DFT results

PdSbPo [P2<sub>1</sub>3, #198] by r2SCAN with spin-orbit coupling → r2SCAN mean spin splitting at E<sub>F</sub> 98 meV
LaAgC<sub>2</sub>O<sub>6</sub> [R3, #146] by PBEsol, Reuss's bound at 300 K → bulk modulus in the Reuss approximation at room temperature calculated with the PBEsol functional 40 GPa
NaIrTe2 [R-3m] by HSE06 → calculated energy gap 1.24 eV
Zr<sub>5</sub>LiSb<sub>3</sub> [P6<sub>3</sub>/mcm, #193] by r2SCAN → atomic volume 21.0 Å3/atom
Fe<sub>8</sub>Ti<sub>3</sub>ZrSi<sub>4</sub> [Pm-3m, #221] by r2SCAN → E<sub>form</sub> -0.45 eV atom⁻¹
Sc3In [Fm-3m] by PBE → maximum magnetic moment on an individual atom 0.43 Bohr magnetons, net magnetization 0.18 T, magnitude of the spin polarization at the Fermi level 51 %, energy advantage of parallel spin alignment over the best alternative arrangement 9 meV per magnetic atom; vs experiment: Sc3In (P63/mmc): ordered moment = 0.066 μB (for Sc, magnetisation), saturation moment per atom = 0.0413 μB
Mn<sub>3</sub>As<sub>2</sub> [Amm2, #38] by r2SCAN → E<sub>form</sub> -0.27 eV atom⁻¹
MnNiO<sub>2</sub> [Fd-3m, #227] by r2SCAN+U → magnetic moment per atom 0.00 μB per atom
TaHfH<sub>4</sub> [P4/mmm, #123] by PBEsol → phonon-limited temperature coefficient of resistivity α (300 K) 0.36 % per K
SnAgNaO<sub>3</sub> [C2/m, #12] by r2SCAN → shear modulus of elasticity 39 GPa, Young's modulus E 103 GPa
CuCaSb [P6<sub>3</sub>/mmc, #194] by HSE06 → magnetic moment per atom 0.00 μB per atom
ThSi<sub>4</sub>O<sub>10</sub> [P4/ncc, #130] by r2SCAN → E<sub>form</sub> -3.12 eV atom⁻¹
TlPSe2S [P42/mnm] by r2SCAN+rVV10 → magnetic moment per atom 0.00 μB per atom
ordered MnSe<sub>0.75</sub>S<sub>0.25</sub> [Pmm2, #25] by HSE06 → calculated energy gap 2.06 eV
TiCaSrO<sub>4</sub> [I4mm, #107] by a learned potential, harmonic, on a structure that the potential relaxed and DFT didn't → lowest zone-center optical phonon frequency (MLIP, imaginary shown as negative) 69 cm-1, ω<sub>max</sub>(Γ) (MLIP, no LO-TO splitting) 630 cm-1, phonon ω<sub>min</sub> over cell-doubling q (ML potential, < 0 if imaginary) -93 cm-1, wavenumber of the largest imaginary mode from a machine-learned force field (written as negative, 0 if absent) -93 cm-1, highest phonon frequency from a machine-learned interatomic potential 878 cm-1
NiTa<sub>3</sub>H [P4<sub>2</sub>/mmc, #131] by r2SCAN → magnetic moment per atom 0.00 μB per atom